Within MACE-MPA-0 (machine-learned potential), LaCuOS (P4/nmm) is found to have a volume of 17.1 Å³/atom. When LaCuOS (P4/nmm) is measured, the volume is 17.00 Å³/atom (diffraction). Within DFT-r2SCAN, tetragonal HfCrFe2 (P4/mmm, #123) is found to have a volume of 13.0 Å³/atom. Cd2Mg2S3Te (P3m1) was studied in optB88-vdW, where its volume equals 27.0 Å³/atom. Within DFT-r2SCAN, A15 Nb3Si (Pm-3n, #223) is found to have a volume of 16.6 Å³/atom. Experiment gives Nb3Si (Pm-3m) a volume of 18.79 Å³/atom (diffraction). Within PET-MAD-S 1.6 (machine-learned potential), orthorhombic W2MoSi6 (C222, #21) (+0.8% (001) biaxial strain) is found to have a volume of 13.4 Å³/atom. Within PET-MAD-S 1.6 (machine-learned potential), HfWO5 (I4mm) is found to have a volume of 19.1 Å³/atom. rhombohedral ScAgSe2 (R3m, #160) was studied in DFT-PBEsol, where its volume equals 22.9 Å³/atom. cubic diamond (carbon) was studied in PET-MAD-S 1.6 (machine-learned potential), where its volume equals 5.6 Å³/atom. When it is measured, the volume is 5.67 Å³/atom (303 K, diffraction). tetragonal Au6InSn (P4/mmm, #123) was studied in MACE-MPA-0 (machine-learned potential), where its volume equals 19.3 Å³/atom. Ba2LaCu2TlO7 (Pmm2) (+0.5% uniaxial strain along [001]) was studied in MACE-MPA-0 (machine-learned potential), where its volume equals 15.5 Å³/atom. hexagonal HfMoS4 (P-6m2, #187) (-1% (0001) biaxial strain) was studied in PBE+D3(BJ), where its volume equals 18.9 Å³/atom. Within MACE-MPA-0 (machine-learned potential), orthorhombic NiCu7 (Cmmm, #65) (external pressure of 8 GPa) is found to have a volume of 11.3 Å³/atom. Pt2Ge (Pnma) was studied in DFT-PBEsol, where its volume equals 15.3 Å³/atom. tetragonal Sr2TiRuO6 (P4/mmm, #123) (+2.4% (100) biaxial strain) was studied in DFT-r2SCAN, where its volume equals 12.5 Å³/atom. InAlN2 (Cm) was studied in PET-MAD-S 1.6+D3(BJ) (machine-learned potential), where its volume equals 12.7 Å³/atom. Within DFT-PBE, monoclinic InAlO3 (Cm, #8) (uniaxial [001] strain of -2.25%) is found to have a volume of 11.7 Å³/atom. tetragonal K4PtNiH4 (P4/mmm, #123) (uniaxial [110] strain of -3%) was studied in DFT-PBE, where its volume equals 20.3 Å³/atom. Li3In2Bi2 (C2/m) was studied in DFT-PBEsol, where its volume equals 23.1 Å³/atom. Within DFT-PBE, ilmenite-type MgSnO3 (R-3) is found to have a volume of 12.0 Å³/atom. Within DFT-PBE, trigonal TiYO3 (P3m1, #156) is found to have a volume of 12.1 Å³/atom. In the lab, TiYO3 (Pnma) shows a volume of 11.47 Å³/atom (127 K, diffraction). Within vdW-DF-cx, YNi2Si2 (I4/mmm) is found to have a volume of 14.6 Å³/atom. Experimentally, YNi2Si2 (I4/mmm) has a volume of 14.97 Å³/atom (diffraction). Ga2O3 (R-3) was studied in DFT (LDA), where its volume equals 10.2 Å³/atom. In experiments on Ga2O3 (C2/m), the volume is 10.44 Å³/atom (273 K, diffraction). Within SevenNet-l3i5 (machine-learned potential), orthorhombic Zr3GeO8 (Immm, #71) is found to have a volume of 12.4 Å³/atom. Measurements on Zr3GeO8 (I-42m) find a volume of 10.91 Å³/atom (diffraction). trigonal W2MoS6 (P3m1, #156) (-1.5% (0001) biaxial strain) was studied in rVV10, where its volume equals 18.2 Å³/atom.